DFT results

With MACE-MPA-0 (machine-learned potential), we obtain for tetragonal La₂CrIr₃P₄ (P4̄m2, no. 115) a lowest optical phonon at the zone centre (negative if imaginary) of 60.98 cm⁻¹.
With LDA, we obtain for tetragonal ordered SnS₀.₅Se₀.₅ (P4/mmm, no. 123) a formation energy of -0.42 eV/atom.
Calculations on monoclinic CaBiSe₂Br (C2/m, no. 12) (-1.5% biaxial strain in the (001) plane) with PBEsol yield a hole mass (harmonic mean over directions) of 1.742 m_e, an energy relative to the unstrained cell of 2.894 meV/atom and a mean in-plane stress, positive in tension of -1.026 GPa.
Calculations on monoclinic InScSe₂ (C2/m, no. 12) with PBEsol (remark: doubtful: it relaxed to a cell whose proportions differ from the given one's by over 8%) yield a density of states within about 0.4 eV of the Fermi level of 0.121 states/eV per atom.
Calculations on Nb2MoO8 (Cmm2) with HSE06 yield an electron effective mass of 1.41 m_e.
Calculations on rhombohedral In₆GaP₆Sb (R3m, no. 160) with r2SCAN yield a lattice constant a of 4.191 Å, a lattice constant c of 72.31 Å, a density of 4.829 g/cm³ and a mean distance to the nearest neighbour of 2.553 Å.
With PBEsol, we obtain for RhPd (I41/amd) a formation energy of 0.08 eV/atom.
Calculations on tetragonal CaRuC (P4/nmm, no. 129) (at 3 GPa) with HSE06 yield a theoretical band gap of 0.00 eV.
With HSE06, we obtain for rhombohedral ZnSiN₂ (R3̄m, no. 166) a theoretical band gap of 0.00 eV.
Calculations on Rb2TiH5 (P4/mmm) with r2SCAN yield a density of states within about 0.2 eV of the Fermi level of 0.219 states/eV per atom, a spin polarisation near the Fermi level of 100 % and a largest spin moment on one atom of 0.776 μB.
Calculations on Ta5Cd2C3 (R-3m) with PBEsol yield a density of states within about 0.2 eV of the Fermi level of 0.409 states/eV per atom.
Calculations on V2MoGe2 (P4/mbm) with r2SCAN yield a density of states within about 0.2 eV of the Fermi level of 0.808 states/eV per atom, a shear modulus (Hill average) of 95.70 GPa, a Young's modulus (Hill average) of 246.2 GPa, an elastic constant C11 of 322.4 GPa, an elastic constant C12 of 179.8 GPa and an elastic constant C13 of 123.0 GPa.
Calculations on orthorhombic ordered Sn₀.₅Ge₀.₅TlP₂ (Fmm2, no. 42) with LAK (remark: doubtful: it includes the strain energy of another functional's geometry) yield a formation energy of 0.22 eV/atom.
Calculations on trigonal Hf₆InGaN (P3m1, no. 156) with HSE06 yield a formation energy of -0.55 eV/atom.
Calculations on orthorhombic Ge₂HfSiO₈ (Pmmm, no. 47) (on the lattice of Ge2TiSiO8) with LDA yield an electron effective mass of 0.56 m_e.
Calculations on Rb4RuO4 (C2/m) with MACE-MPA-0 (machine-learned potential) yield a formation energy of -1.30 eV/atom.
Calculations on orthorhombic NiAg₂Cu₅ (Pmmm, no. 47) with PBEsol yield a volume of 12.6 Å³/atom.
Calculations on BeP2 (P21/c) (at 5 GPa) with HSE06 yield a volume of 15.3 Å³/atom.
With PET-OMat-S (machine-learned potential), we obtain for rhombohedral Ba₂PbAl (R3m, no. 160) a volume of 45.0 Å³/atom.
With PBEsol+DMFT, we obtain for rhombohedral MoS₂ a theoretical band gap of 1.05 eV.
With r2SCAN, we obtain for cubic Cu₄Al (P2₁3, no. 198) (+3% biaxial strain in the (001) plane) a density of states within about 0.4 eV of the Fermi level of 0.267 states/eV per atom and a mean in-plane stress, positive in tension of 4.296 GPa.
With r2SCAN, we obtain for orthorhombic TiMoNi₂Al₄ (Pmm2, no. 25) a theoretical band gap of 0.00 eV.
With r2SCAN, we obtain for tetragonal Ba₂FeTaO₆ (P4/mmm, no. 123) (+1.6% biaxial strain in the (001) plane, other dimensions held) (remark: not the ground state) a magnetic moment of 0.48 μB/atom.
With HSE06, we obtain for WSe3O12 (C2) a shortest distance from O to its first shell of neighbours of 1.725 Å and a longest distance from O to its first shell of neighbours of 1.912 Å.
With HSE06, we obtain for orthorhombic ScZr₂Au₃Al₃ (Amm2, no. 38) a density of states within about 0.2 eV of the Fermi level of 0.307 states/eV per atom.
With PET-OMAD-S (machine-learned potential), we obtain for SC16 GaAs (Pa-3) a shear modulus (Hill average) of 38.02 GPa, a Young's modulus (Hill average) of 94.16 GPa, an elastic constant C11 of 108.0 GPa, an elastic constant C12 of 35.95 GPa, an elastic constant C44 of 39.40 GPa and a Poisson's ratio (Hill average) of 0.238. In the lab, GaAs (F-43m) shows a Young's modulus of 116 GPa and a Poisson's ratio of 0.244 (isotropic average of measured elastic constants). In the lab, GaAs (zincblende, F-43m) shows a shear modulus of 48.8 GPa (isotropic polycrystal average).
With r2SCAN+D3(BJ), we obtain for thiourea (CH₄N₂S) phase VI (at 4 GPa) a hole mass (harmonic mean over directions) of 1.537 m_e.
Calculations on tetragonal PBr₅ (P4/nmm, no. 129) with LDA (remark: doubtful: it includes the strain energy of another functional's geometry) yield a formation energy of -0.49 eV/atom. Measurements on PBr5 (Pbcm) find a formation enthalpy of -66 kcal/mol (298 K).
Calculations on orthorhombic PtNO₂F₆ (Cmmm, no. 65) (+1.6% uniaxial strain along [010], other dimensions held) with HSE06+D3(BJ) yield a largest spin moment on one atom of 0.573 μB.
Calculations on trigonal ordered LaCuZn₀.₅Cd₀.₅ (P3̄m1, no. 164) with HSE06 yield a density of states within about 0.4 eV of the Fermi level of 0.663 states/eV per atom.
Calculations on tetragonal ordered W₀.₇₅Mo₀.₂₅O₃ (I4mm, no. 107) (+1% biaxial strain in the (110) plane) with PET-MAD-S 1.6 (machine-learned potential) yield an energy relative to the unstrained cell of 1.585 meV/atom and a mean in-plane stress, positive in tension of 1.830 GPa.
Calculations on orthorhombic MgMn₂SSe₂ (Imm2, no. 44) with MACE-MPA-0 (machine-learned potential) (remark: not the ground state) yield a volume of 25.3 Å³/atom.